Simulation summary

| Compound | Space group | Case | Functional | Calculated band-gap energy [eV] | experiment |
|---|---|---|---|---|---|
| AlGaPAs | I212121 | - | PBEsol+D3(BJ)+SOC | 1.12 | - |
| 2H-MoTe2 | P63/mmc | sheet, 3 layers | HSE06@PBE | 1.26 | MoTe2 (P63/mmc): optical gap = 1.1 eV (monolayer, direct) |
| scheelite-type MoCaO4 | - | (001) slab, 11.6 Å film | HSE06@PBE | 5.15 | bulk MoCaO4 (I41/a): band gap = 3.87 eV (powder, optical band gap) |
| ordered Ge0.25Si0.75O2 | C2/m | - | HSE | 5.81 | - |
| ZnMg3S3Se | Pmm2 | - | HSE | 3.74 | - |
| BaGe3 | P6_3/mmc | - | LDA | 0.00 | band gap = 0 eV (P63/mmc, a metal, no gap) |
| monoclinic HfO2 | P21/c | (010) surface, 7.8 Å film | HSE06@PBE | 3.40 | bulk HfO2 (monoclinic, P21/c): band gap = 5.7 eV |
| Sb2SSeTe | R3m | 2D sheet, 2 layers | LDA | 0.20 | - |
| InGaN2 | I-42d | (110) surface, 6.8 Å film | PBE0@PBE | 2.26 | In0.5Ga0.5N (alloy, wurtzite, P63mc): band gap = 1.75 eV (film, 295 K, optical absorption) |
| ordered In0.5Ga0.5Se | - | 2D sheet | PBE0@PBE | 3.32 | - |
| In2ScGaAl4O12 | P1 | - | mBJ | 4.27 | - |
| Ir4PdPtNi2Si8 | Cm | - | LDA | 0.00 | - |
| NiO8Cl2 | R-3 | - | LDA+U | 3.23 | - |
| LiBiCl4 | C2/m | sheet, 1 layer | LDA (VWN) | 2.74 | - |
| Sc2Ge2S5 | P-3m1 | 2D sheet, 1 layer | HSE | 1.49 | - |
| Al4PAs2Sb | R3m | - | HSEsol | 1.03 | - |
| Al2GaP3 | Imm2 | (010) slab, 5.8 Å film | HSE06@PBE | 1.19 | - |
| TaLaO4 | I-4m2 | - | r²SCAN | 2.81 | - |
| GaAlAs2 | Cm | (010) surface, 6.0 Å film | GGA-PBEsol | 0.20 | - |
| GaIn2Se2S | Cm | 2D sheet, 2 layers | HSE06@PBE | 1.74 | - |
| InS | - | 2D sheet | HSE | 2.79 | - |
| Al | Fm-3m | - | revPBE | 0.00 | band gap = 0 eV (a metal, no gap) |
| NaRbS3 | Cmc2_1 | - | optB88-vdW | 1.11 | - |
| BiSbSeTe2 | C2/m | 2D sheet, 2 layers | HSE06@PBE | 0.70 | - |
| anatase-type ZrO2 | - | (110) slab, 8.5 Å film | revPBE | 3.45 | bulk ZrO2 (phase not stated): band gap = 5.8 eV |
| AlIn2As3 | P3m1 | (11-20) slab, 8.5 Å film | HSE | 1.72 | - |
| BeCoNiGe | F-43m | (110) surface, 5.8 Å film | GGA-PBE | 0.00 | - |
| MgHgSe2 | P-4m2 | - | GW (G0W0 from PBE) | 1.25 | - |
| ZrHf2S6 | C2/m | - | PBE+D3(BJ) | 0.76 | - |
| wulfenite (MoPbO4) | - | - | HSE06@PBE | 4.17 | - |
| InGa3As4 | P-43m | - | HSE06@PBE | 0.89 | In0.25Ga0.75As (alloy, F-43m): band gap = 1.18 eV (film, strained on GaAs, optical measurement) |
| ordered Sc0.75Al0.25N | R-3m | (11-20) slab, 6.2 Å film | HSE | 2.28 | - |